HISS run on ordered Mg0.25Zn0.75S in Cm, monoclinic, (010) surface, slab thickness = 7.7 Å finished: calculated minimum direct band gap = 4.443 eV; vs observed: Mg0.25Zn0.75S (alloy, P63mc): band gap 3.95 eV (film, 300 K, optical transmission)
MACE-MPA-0 (machine-learned potential) run on ordered Cs0.5Rb0.5NaSe0.5S0.5 in Imm2, orthorhombic finished: transverse elastic wave velocity in the polycrystal = 1.834 km/s, Debye temperature from elastic constants = 192.3 K
EV93 run on ScSeCl in Pmmn, orthorhombic finished: effective mass of electrons = 1.55 mₑ
DFT (PBEsol) run on V5Au in Cmmm, orthorhombic finished: DOS within ~0.4 eV of E_F = 1.019 states/eV per atom